DFT results

## CaHg (space group Cmcm), on the lattice of CaZn
r²SCAN results
remark: without LO-TO splitting
highest Γ-point phonon frequency: 203 1/cm

## hexagonal Mo2Se3Te (space group P-6m2)
r2SCAN+D3(BJ) results
remark: without LO-TO splitting
highest Γ-point phonon frequency: 351 1/cm

## Ag2LuGaSe2Te2 (space group C2)
HSE results
remark: without LO-TO splitting
highest Γ-point phonon frequency: 219 1/cm

## CSi5 (space group I-4m2)
r²SCAN results
remark: without LO-TO splitting
highest Γ-point phonon frequency: 601 1/cm

## cubic Zr3AlC (space group Pm-3m)
LDA results
remark: without LO-TO splitting
highest Γ-point phonon frequency: 621 1/cm

## rhombohedral Y2InSe (space group R-3m)
PET-MAD-S 1.6 (machine-learned potential) results
remark: without LO-TO splitting
highest Γ-point phonon frequency: 201 1/cm

## tetragonal HfCo3Zn2 (space group P4/mmm), in the VCo3Zn2 lattice
HSE results
remark: without LO-TO splitting
highest Γ-point phonon frequency: 289 1/cm

## Au2AgIn2Sn (space group P-4m2), -0.75% biaxial strain in the (001) plane
GGA-PBEsol results
remark: without LO-TO splitting
highest Γ-point phonon frequency: 154 1/cm

## orthorhombic SnO (space group Pmn21), strained +1.2% in shear between [100] and [001]
rVV10 results
remark: without LO-TO splitting
highest Γ-point phonon frequency: 460 1/cm

## inverse perovskite Ca3SnO, +0.75% (111) biaxial strain
optB88-vdW results
remark: without LO-TO splitting
highest Γ-point phonon frequency: 296 1/cm

## YCu3As2 (space group P-3m1)
r²SCAN results
remark: without LO-TO splitting
highest Γ-point phonon frequency: 202 1/cm

## rhombohedral YScSe2 (space group R3m)
GGA-PBEsol results
remark: without LO-TO splitting
highest Γ-point phonon frequency: 252 1/cm

## trigonal InGa2Al3As6 (space group P3m1), +1.5% (0001) biaxial strain
GFN1-xTB (tight binding) results
remark: without LO-TO splitting
highest Γ-point phonon frequency: 349 1/cm

## WS2 (space group R-3m)
GFN1-xTB (tight binding) results
remark: without LO-TO splitting
highest Γ-point phonon frequency: 398 1/cm
expt.: WS2 (P63/mmc): highest zone-centre phonon = 438.3 cm⁻¹ (powder, 300 K, infrared reflectance)

## triclinic Ba2LaRuO6 (space group P-1)
PET-OMat-S (machine-learned potential) results
remark: not the ground state; without LO-TO splitting
highest Γ-point phonon frequency: 704 1/cm

## hexagonal YNi6P4 (space group P-6m2)
GGA-PBEsol results
remark: without LO-TO splitting
highest Γ-point phonon frequency: 382 1/cm